When a (100)-oriented surface of LaZnAl (C2/m, #12) (7.6 Å film) is calculated with r²SCAN+SOC (remark: doubtful: it includes the strain energy of another functional's geometry), the surface energy is 1.26 J/m².

We ran DFT-PBEsol on As$_\text{P}$ in TaCo$_{2}$P$_{2}$ (P$\bar{3}$m1, #164) (1 in 12) and found that its substitution energy is 1.36 eV.

When Zr$_{4}$PtCu (P4/mmm, #123) is calculated with EAM (force field), the bulk modulus is 118 GPa.

We ran BEEF-vdW on rock-salt PuP and found that its volume is 23.3 Å³ per atom. As measured, it has a volume of 22.71 Å³/atom (diffraction).

When the (11-20) surface of In3Al2P4Sb (R3m) (8.3 Å film) is calculated with mBEEF, the calculated smallest direct gap is 1.738 eV.

We ran DFT-PBEsol on a (110)-oriented surface of HfTiSi$_{4}$ (F222, #22) (4.2 Å film) and found that its work function is 3.71 eV.

We ran rVV10 on neutral Te$_\text{S}$ (site 2 of 5) in ZrMo$_{3}$S$_{5}$Te$_{3}$ (P3m1, #156) (36-atom cell, from the pure elements) and found that its formation energy is 0.84 eV.

When a (010)-oriented surface of Sr$_{4}$SbBr$_{5}$ (C2/m, #12) (9.2 Å film) is calculated with optB88-vdW, the ionization energy is 4.04 eV.

We ran HSEsol on ZrTiSi$_{2}$O$_{8}$ (I$\bar{4}$m2, #119) and found that its median energy of the optical transitions is 9.732 eV.

When a neutral Mg vacancy (site 2 of 3) in Mg5Au4Ge (P4/mmm) (40-atom cell, from the pure elements) is calculated with DFT-r2SCAN, the formation energy is 1.66 eV.

We ran DFT-HSE06 on neutral V$_\text{Si}$ (site 6 of 6) in Sn$_{2}$Si$_{6}$C$_{5}$Ge$_{3}$ (Pm, #6) (32-atom cell, from the pure elements) (remark: doubtful: it includes the strain energy of another functional's geometry) and found that its formation energy is 0.57 eV.

When Ru$_\text{In}$ in wolframite-type InVO$_{4}$ (1 in 8) is calculated with DFT-HSE06 (remark: doubtful), the calculated widest gap near the Fermi level is 1.931 eV.